Calculated properties

## InGa3Te4 in P3m1
PBE+D3(BJ) results
E<sub>form</sub>: -0.3 eV/atom

## SnSi<sub>4</sub>CGe<sub>4</sub> in No. 44
r2SCAN results
length of lattice vector a: 3.805 Å
length of lattice vector b: 3.863 Å
c-axis length: 27.30 Å
ρ: 4.416 g/cm^3
average nearest-neighbour interatomic distance: 2.308 Å

## Bi<sub>3</sub>Sb in No. 8, +2.25% uniaxial strain along [100]
r2SCAN+D4 results
remark: doubtful
D(E) averaged from about 0.2 eV below to about 0.2 eV above E<sub>F</sub>: 0.065 states/eV per atom

## ordered Cs<sub>0.5</sub>Rb<sub>0.5</sub>LuSe<sub>2</sub> in No. 2, P-1 order
PBE+D3(BJ) results
remark: doubtful: it includes the strain energy of another functional's geometry
energy relative to the C2/m ordering: 0.545 meV atom⁻¹

## willemite-II Si3N4 in I-43d, -1.5% uniaxial strain along [001]
PET-OMAD-S (machine-learned potential) results
ΔE vs. the undeformed cell: 1.601 meV atom⁻¹
uniaxial stress (+ tensile, − compressive): -3.576 GPa

## W<sub>3</sub>ZrS<sub>4</sub>Te<sub>4</sub> in No. 156
PBE+D3(BJ) results
E<sub>form</sub>: -0.6 eV/atom

## Li<sub>7</sub>Ag<sub>2</sub>N<sub>3</sub> in No. 166
PBE results
length of lattice vector a: 6.337 Å
c-axis length: 12.24 Å
ρ: 3.583 g/cm^3
average nearest-neighbour interatomic distance: 2.058 Å
shortest Ag–X distance (X in the first shell): 2.097 Å
longest Ag–neighbour distance in the first coordination sphere: 2.102 Å

## ordered NbAs<sub>0.25</sub>P<sub>0.75</sub> in No. 5, +2% biaxial strain in the (010) plane
PBEsol results
length of lattice vector a: 4.832 Å
length of lattice vector b: 11.16 Å
c-axis length: 4.832 Å
ρ: 6.875 g/cm^3
average nearest-neighbour interatomic distance: 2.543 Å
shortest Nb–X distance (X in the first shell): 2.520 Å

## B<sub>2</sub>NAs in No. 38
r2SCAN results
theoretical E<sub>g</sub>^dir: 0.895 eV

## ordered Si<sub>0.5</sub>Ge<sub>0.5</sub> in No. 156, at 2 GPa
HSE06 results
theoretical bandgap: 0.9 eV
lab value: Si0.5Ge0.5 (alloy, amorphous): optical gap 1.43 eV (film, hydrogenated a-Si,Ge:H, about 50 at.% Ge, magnetron sputtered, Tauc plot)

## ordered W<sub>0.5</sub>Mo<sub>0.5</sub>Se<sub>1.75</sub>Te<sub>0.25</sub> in No. 6, -2% biaxial strain in the (001) plane
PBE+D3(BJ) results
ΔE vs. the undeformed cell: 11.66 meV atom⁻¹
average in-plane stress (tensile positive): -4.643 GPa

## tetragonal SrC2 in I4/mmm
MACE-MPA-0 (machine-learned potential) results
compression modulus: 63 GPa

## TlSe-type KInS<sub>2</sub>
LDA (VWN) results
theoretical E<sub>g</sub>^dir: 2.021 eV

## V<sub>3</sub>Te<sub>2</sub>Se in No. 187
PBEsol results
theoretical bandgap: 0.0 eV

## InHgO in No. 123
SevenNet-l3i5 (machine-learned potential) results
remark: doubtful: it relaxed to a cell whose proportions differ from the given one's by over 8%
E<sub>form</sub>: -0.2 eV/atom

## MgY<sub>2</sub>NiCd in No. 65, on the lattice of MgY2NiCu
LDA results
D(E) averaged from about 0.2 eV below to about 0.2 eV above E<sub>F</sub>: 0.885 states/eV per atom

## ordered Mg<sub>0.25</sub>Zn<sub>0.75</sub>S<sub>0.5</sub>Se<sub>0.5</sub> in No. 156, +2% uniaxial strain along [1-100]
optB88-vdW results
electron band mass: 0.16 m_0

## WTiSi<sub>2</sub> in No. 26, +0.75% uniaxial strain along [010]
r2SCAN results
length of lattice vector a: 3.892 Å
length of lattice vector b: 4.866 Å
c-axis length: 6.056 Å
ρ: 8.335 g/cm^3
average nearest-neighbour interatomic distance: 2.487 Å
shortest W–X distance (X in the first shell): 2.529 Å

## ordered In<sub>0.5</sub>Ga<sub>0.5</sub>Sb in No. 156, -2% biaxial strain in the (0001) plane
PET-OMat-S (machine-learned potential) results
ΔE vs. the undeformed cell: 7.549 meV atom⁻¹
average in-plane stress (tensile positive): -1.872 GPa

## ruthenium nitride in No. 189
PBEsol results
D(E) averaged from about 0.2 eV below to about 0.2 eV above E<sub>F</sub>: 0.927 states/eV per atom

## iron(III) telluride in No. 163
PET-OMat-S (machine-learned potential) results
lowest zone-center optical phonon frequency (negative if imaginary): 50.12 cm⁻¹

## MgZn3O4 in Pmm2, +1.6% uniaxial strain along [100], other dimensions held
HSE06 results
theoretical E<sub>g</sub>^dir: 2.814 eV
lab value: MgZn3O4 (alloy, P63mc): band gap 3.83 eV (film, optical absorption)

## FeCo<sub>2</sub>Ni in No. 123, -1% biaxial strain in the (100) plane
PBEsol results
mean atomic volume: 10 A^3/atom

## BiSb3SeTe5 in Imm2, -0.75% biaxial strain in the (001) plane
vdW-DF-cx results
theoretical bandgap: 0.0 eV

## Nb<sub>2</sub>CSi in No. 166
PBEsol results
D(E) averaged from about 0.2 eV below to about 0.2 eV above E<sub>F</sub>: 0.673 states/eV per atom
Fermi velocity averaged over the Fermi surface: 4.916 10⁵ m/s

## hexagonal close-packed osmium, at 5 GPa
LDA results
mean atomic volume: 14 A^3/atom
lab value: Os (P63/mmc) at ambient pressure: volume 13.99 Å³/atom (diffraction)

## Cd<sub>3</sub>SeTe<sub>2</sub> in No. 156, at 3 GPa
LDA results
remark: without LO-TO splitting
highest phonon wavenumber at q = 0 (without LO–TO splitting): 202 cm⁻¹

## NaLiTaNbO6 in C2, -1% biaxial strain in the (100) plane
SevenNet-l3i5 (machine-learned potential) results
ΔE vs. the undeformed cell: 1.083 meV atom⁻¹
average in-plane stress (tensile positive): -1.309 GPa

## Ti3CN2 in P-3m1, +1% biaxial strain in the (11-20) plane
GFN1-xTB (tight binding) results
ΔE vs. the undeformed cell: 2.781 meV atom⁻¹
average in-plane stress (tensile positive): 4.214 GPa

## ordered CuIn<sub>0.75</sub>Al<sub>0.25</sub>O<sub>2</sub> in No. 12
LDA results
E<sub>form</sub>: -1.5 eV/atom

## NiAs-type SnCu, +1% uniaxial strain along [0001], other dimensions held
LDA results
remark: without LO-TO splitting
highest phonon wavenumber at q = 0 (without LO–TO splitting): 233 cm⁻¹

## orthorhombic perovskite barium titanate, -3% biaxial strain in the (001) plane
GW (G₀W₀@PBE) results
theoretical bandgap: 3.9 eV
lab value: unstrained BaTiO3 (perovskite, P4mm): band gap 3.3 eV (approximate)